We ran PBE on AlInSb2 (R3m) and found that its average volume per atom is 33.2 Å^3/atom.

We ran PBE on the (100) Hf2LaKO6 surface (Imm2) (8.8 Å thick layer) (remark: doubtful: the cells may differ in a second way, such as a distortion that only some of them made, so their differences needn't come from the stated change) and found that its surface formation energy is 1.10 J/m^2.

When GaAlSc2Y2N6 (C2) is calculated with PBEsol, the me* is 0.31 m_e.

We ran PBEsol on a neutral vacancy on the Si sublattice (site 1 of 2) in SnGeSi2O8 (Cmm2) (24-atom supercell, elemental reference states) (remark: doubtful: the cell isn't fully relaxed) and found that its E_f is 13.91 eV.

We ran r2SCAN on a neutral vacancy on the As sublattice (next to 1 Ga and 3 In) in CuPt-ordered GaInAs2 (R3m) (28-atom supercell, elemental reference states) and found that its E_f is 2.49 eV.

We ran rVV10 on a sheet of NiPS4 (C2/m) (2 layers) and found that its average DOS within approximately ±0.2 eV of the Fermi level is 0.387 states/eV per atom and its maximum atom-resolved spin moment is 0.608 μ_B.

We ran rev-vdW-DF2 on a sheet of ZrPbBr6 (P312) (2-layer-thick film) and found that its IP is 7.06 eV.

We ran PET-OMAD-S (machine-learned potential) on a substitutional In impurity at the Zn site in β′-ZnCu (sublattice concentration 1/16) and found that its ΔE_sub is 0.49 eV.

When zinc-blende aluminum phosphide is calculated with LDA, the average volume per atom is 20.0 Å^3/atom.

When the (11-20) AlInAsSb surface (R3m) (6.5 Å thick layer) is calculated with PW91, the EA is 4.57 eV.

When the (010) AlGaInP3 surface (Imm2) (4.0 Å thick layer) is calculated with PBEsol, the EA is 3.86 eV.

When a substitutional Cd impurity at the Cu site (site 2 of 2) in Cu2ZnSnS4 (CZTS) (I-4) (sublattice concentration 1/8) is calculated with PBE, the computed widest band gap in the vicinity of the Fermi level is 0.612 eV and the computed energy of the lowest unoccupied state relative to the highest occupied state is 0.000 eV.

We ran rev-vdW-DF2 on a sheet of TiZnAs2S8 (C2) (2-layer-thick film) and found that its EA is 5.77 eV.

We ran BLYP on CrTe (chromium monotelluride) (Fm-3m) and found that its average DOS within approximately ±0.2 eV of the Fermi level is 0.449 states/eV per atom, its Fermi velocity averaged over the Fermi surface is 6.793 10⁵ m/s, its near-EF spin polarization is 85.38 % and its maximum atom-resolved spin moment is 3.715 μ_B. As measured, CrTe (NiAs type, P63/mmc) has an ordered moment of 2.45 μB (for Cr).

We ran PBE on a substitutional In impurity at the Zn site in ZnAg2 (I4/mmm) (sublattice concentration 1/9) and found that its cell length a is 2.974 Å, its lattice parameter c is 11.58 Å, its average distance from the impurity site to the 12 nearest atoms is 2.910 Å and its change in cell volume per atom is 2.009 %.

We ran PBEsol on Ru (ruthenium) (Fm-3m) and found that its average volume per atom is 13.4 Å^3/atom. When Ru (P63/mmc) is measured, the volume is 13.55 Å³/atom (diffraction).

When a substitutional Ca impurity at the Sr site (10-fold site) in Sr4As2O (I4/mmm) (sublattice concentration 1/20) is calculated with PBEsol, the cell length a is 4.794 Å, the lattice parameter c is 16.19 Å, the average distance from the impurity site to the 2 nearest atoms is 2.698 Å and the change in cell volume per atom is -0.502 %.

When a substitutional Zn impurity at the Si site in WSi2 (tungsten disilicide) (Immm) (doped at 1 in 18, biaxially strained by -0.5% in the (100) plane) is calculated with PBEsol, the cell length a is 3.186 Å, the b is 3.220 Å, the lattice parameter c is 7.775 Å, the average distance from the impurity site to the 10 nearest atoms is 2.618 Å and the change in cell volume per atom is 0.207 %.

We ran PBE0@PBE on the (110) surface of AlN (F-43m) (14.0 Å film) and found that its computed band gap is 4.63 eV. In experiments on bulk AlN (zincblende, F-43m), the band gap is 5.34 eV.

When a neutral vacancy on the Ag sublattice in AgSbBr4 (P2/m) (periodic cell with 24 atoms) is calculated with PBE+D3(BJ), the total magnetization of the cell is 0.999 μ_B and the maximum atom-resolved spin moment is 0.215 μ_B.

When a substitutional F impurity at the O site (next to 2 Ta) in Ta2LiRbO6 (Pmm2) (F doping level: 8.33%) is calculated with PBEsol, the cell length a is 4.003 Å, the b is 8.189 Å, the lattice parameter c is 3.937 Å, the average distance from the impurity site to the 2 nearest atoms is 2.238 Å and the change in cell volume per atom is 1.160 %.

When KCs3Cl4 (Pm-3m) is calculated with rSCAN (remark: doubtful: it includes the strain energy of another functional's geometry), the E_f is -2.17 eV atom⁻¹.

When neutral H in an interstitial position in TiHf3N4 (Pm-3m) (periodic cell with 32 atoms) is calculated with PBE, the average DOS within approximately ±0.4 eV of the Fermi level is 0.363 states/eV per atom.

When Ga substituting for Zn (site 5 of 6) in Zn6S5Te (Cm) (1 in 12) is calculated with PBE (remark: doubtful: the moment doesn't fit the electron count, so bands are partly filled on this k-mesh), the total magnetization of the cell is 0.552 μ_B and the maximum atom-resolved spin moment is 0.129 μ_B.